First-principles data

compound & space group & case & experiment & functional & remark & result \\
\hline
Sr2MgGe2O7 & P-421m & +1% uniaxial strain along [001], other dimensions held & - & r2SCAN & - & energy relative to the unstrained cell 0.457 meV/atom; uniaxial stress, positive in tension 1.360 GPa \\
MgCdZnTe₃ & No. 156 & - & - & MACE-MPA-0+D3(BJ) (machine-learned potential) & - & lowest optical phonon at the zone centre (negative if imaginary) 24.11 cm⁻¹ \\
AlB₂N₂P & No. 8 & - & - & rVV10 & - & lattice constant a 5.229 Å; lattice constant b 7.214 Å; lattice constant c 4.961 Å; density 2.168 g/cm³; mean distance to the nearest neighbour 1.605 Å; β of the conventional cell 118.3 ° \\
SnGeO2 & P4/nmm & - & - & HSE06@PBE & - & computed band gap 1.5 eV \\
B1 LiCl & - & - & LiCl (Fm-3m): highest zone-centre phonon = 201 cm⁻¹ (film, far-infrared transmission) & PBEsol & without LO-TO splitting & highest zone-center phonon frequency 206 cm⁻¹ \\
OsRuB₄ & No. 25 & ε_biax = +1% in the (001) plane & - & PBEsol & - & longest distance from Ru to its first shell of neighbours 2.268 Å; strain normal to the (001) plane -0.399 % \\
Mg₂SnGeN₄ & No. 7 & +2% axial strain along [001] at fixed cross-section & - & PET-MAD-S 1.6 (machine-learned potential) & - & energy relative to the unstrained cell 3.663 meV/atom; uniaxial stress, positive in tension 4.588 GPa \\
GeSiCSn & No. 8 & 20 GPa & - & LDA & - & density of states within about 0.2 eV of the Fermi level 0.275 states/eV per atom \\
ilmenite-type MgSnO3 & R-3 & - & MgSnO3 (phase not stated): optical gap = 3.38 eV (film, direct allowed, spray-deposited from 1:1 Mg:Sn solution, annealed at 500 C, Tauc plot) & HSE06 & - & computed band gap 4.5 eV \\
NaMn₂InTe₄ & No. 121 & - & - & r2SCAN & doubtful & hole mass (harmonic mean over directions) 1.666 m_e \\
InCuGa₂O₄ & No. 187 & - & - & PBEsol & - & lowest optical phonon at the zone centre (negative if imaginary) 43.65 cm⁻¹ \\
h-BN & P63/mmc & at 2 GPa & BN (hexagonal, AA' stacking, P63/mmc) at ambient pressure: highest zone-centre phonon = 1366 cm⁻¹ (Raman spectroscopy) & rev-vdW-DF2 & without LO-TO splitting & highest zone-center phonon frequency 1357 cm⁻¹ \\
InGaAl₂O₆ & No. 146 & - & - & SevenNet-l3i5+D3(BJ) (machine-learned potential) & - & volume 10 Å³ per atom \\
GaP & No. 166 & 12 GPa & GaP (zinc-blende, F-43m) at ambient pressure: band gap = 2.3 eV (indirect) & LDA & - & computed band gap 0.5 eV \\
3R-MoSe2 & R3m & +1.5% biaxial strain in the (0001) plane & MoSe2 (2H, P63/mmc): highest zone-centre phonon = 353 cm⁻¹ (few layers, film, 2 layers, 300 K, confocal Raman) & GFN1-xTB (tight binding) & doubtful: it relaxed to a cell whose proportions differ from the given one's by over 8%; without LO-TO splitting & highest zone-center phonon frequency 285 cm⁻¹ \\
fluorite-type CoSi₂ & No. 225 & +1% axial strain along [111] at fixed cross-section & - & PBE & - & density of states within about 0.2 eV of the Fermi level 0.354 states/eV per atom; mean Fermi velocity 7.316 10⁵ m/s; energy relative to the unstrained cell 1.217 meV/atom; uniaxial stress, positive in tension 2.932 GPa \\
BiNiO₃ & No. 161 & ε_biax = -0.5% in the (0001) plane & - & PBEsol & - & strain normal to the (0001) plane 0.566 % \\
Ga5Sc3N8 & P3m1 & - & - & PBE & - & formation energy -0.8 eV per atom \\
CdZn₃Se₃Te & No. 25 & [010], [100] shear strain component = +3.6% & - & Stillinger-Weber (force field) & - & energy relative to the unstrained cell 2.439 meV/atom; shear stress 0.855 GPa \\
Rb₃KCr₂O₅ & No. 15 & - & - & r2SCAN & - & net magnetic moment 0.0 μB per atom \\
CaMgSi & No. 62 & +2.4% axial strain along [001] at fixed cross-section & - & PBE & - & energy relative to the unstrained cell 3.345 meV/atom; uniaxial stress, positive in tension 1.929 GPa \\
chalcopyrite CuAlS₂ & - & - & volume = 18.38 Å³/atom (diffraction) & SevenNet-l3i5 (machine-learned potential) & - & volume 19 Å³ per atom \\
RuNi₃ & No. 59 & [001], [100] shear strain component = +1.12% & - & CHGNet 0.3.0 (machine-learned potential) & - & energy relative to the unstrained cell 0.194 meV/atom; shear stress 0.492 GPa \\
WMo₃SeTe₇ & No. 6 & ε_biax = +0.8% in the (001) plane & - & r2SCAN+rVV10 & - & computed band gap 0.0 eV \\
In₅AlP₃As₃ & No. 156 & [112̄0], [11̄00] shear strain component = +5.4% & - & PET-OMAD-S (machine-learned potential) & - & energy relative to the unstrained cell 7.720 meV/atom; shear stress 1.748 GPa \\
Zr3Ta3Ga4 & Amm2 & +1.6% biaxial strain in the (001) plane, other dimensions held & - & PBE & - & mean distance to the nearest neighbour 2.670 Å; shortest distance from Ga to its first shell of neighbours 2.495 Å; longest distance from Ga to its first shell of neighbours 2.913 Å \\
Al2SeS & - & sheet, +6% biaxial strain in its plane & - & RPBE & - & electron affinity 3.9 eV \\
MnS & No. 166 & ε_biax = +3% in the (101̄0) plane & unstrained MnS (Fm-3m): ordered moment = 4.54 μB (powder, for Mn, 4.2 K, neutron diffraction) & revPBE & - & largest spin moment on one atom 4.308 μB \\
YScAl₂N₄ & No. 25 & -2.25% equibiaxial strain in (100), other strain components zero & - & LAK & - & computed smallest direct gap 1.598 eV \\
Sn₂ZnO₃ & No. 12 & - & - & WC & doubtful & mean electron effective mass 0.68 electron masses \\
MgZn₄O₅ & No. 166 & ε_biax = -0.5% in the (0001) plane & - & PBEsol & - & volume 10 Å³ per atom \\
Rb₂CuCoF₆ & No. 12 & - & - & PBE+U & - & largest spin moment on one atom 2.830 μB \\